formula  space group  case  theory  remark  result  experimental value
HfVS3Se  P3m1, no. 156  -  LDA  -  maximum site-projected spin moment 1.044 μ_B  -
KRb3Ni2O4  Amm2, no. 38  under biaxial strain of +2.4% in the (001) plane, other dimensions fixed  WC  -  net magnetization 0.4 μB/atom  -
monoclinic indium germanate  -  uniaxially strained by -1% along [010]  PBEsol  -  mean atomic volume 13 A^3/atom  unstrained In2Ge2O7 (C2/m): volume 12.54 Å³/atom (diffraction)
MnNiAs  P-62m, no. 189  under 6 GPa pressure  PBE  -  net magnetization 0.8 μB/atom  -
HgZn2SeTe2  P3m1, no. 156  under biaxial strain of -3.6% in the (0001) plane  PBEsol+D3(BJ)  -  elastic strain energy 19.83 meV atom⁻¹; average in-plane normal stress (+ tensile, − compressive) -3.336 GPa  -
Ti2GeSi3  C2, no. 5  under +1.5% shear between [100] and [010]  PBE  -  mean NN distance 2.567 Å; minimum distance from Ge to its nearest neighbors 2.571 Å; largest Ge–ligand distance in the first coordination shell 2.848 Å  -
rutile (titanium dioxide)  -  under biaxial strain of +3% in the (100) plane, other dimensions fixed  PBE  -  mean NN distance 1.993 Å; minimum distance from O to its nearest neighbors 1.993 Å; largest O–ligand distance in the first coordination shell 2.051 Å  -
SbTe4  P4/mcc, no. 124  at the lattice parameters of NbTe4  PBE  doubtful  density of electronic states g(E) within roughly 0.2 eV on either side of the Fermi level 0.691 states/eV per atom  -
Au2CuSn3  P-3m1  +2% uniaxial strain along [1-100], other dimensions held  PBEsol  -  mean NN distance 2.713 Å; minimum distance from Sn to its nearest neighbors 2.762 Å; largest Sn–ligand distance in the first coordination shell 2.873 Å  -
SiPd  F-43m, no. 216  -  PET-OMAD-S (machine-learned potential)  -  mean atomic volume 19 A^3/atom  SiPd (Pnma): volume 14.51 Å³/atom (diffraction)
YAlO3 (yttrium orthoaluminate)  R-3c, no. 167  uniaxially strained by -2.4% along [0001]  PET-OMat-S (machine-learned potential)  -  mean atomic volume 10 A^3/atom  unstrained YAlO3 (P63/mmc): volume 12.34 Å³/atom (diffraction)
NaAg2PS4  I-42m, no. 121  -  LDA  -  mass per unit volume 3.948 g/cm³; mean NN distance 2.244 Å; length of lattice vector a 5.970 Å; unit cell dimension c 9.391 Å; mean distance between the phosphorus site and the 4 closest atoms 2.052 Å  -
Ta2Rh  I4/mcm  on the lattice of Zr2Rh  PBEsol  -  density of electronic states g(E) within roughly 0.2 eV on either side of the Fermi level 0.969 states/eV per atom  -
ZnSO4 (zinc sulphate)  F-43m, no. 216  -  r2SCAN+rVV10  -  mean atomic volume 20 A^3/atom  ZnSO4 (Pnma): volume 11.48 Å³/atom (diffraction)
ZnSnO3  R32  +1.2% biaxial strain in the (0001) plane  PET-OMAD-S (machine-learned potential)  -  mean atomic volume 12 A^3/atom  -
BaSrTbTaO6  F-43m  -  PBE  -  mean atomic volume 15 A^3/atom  -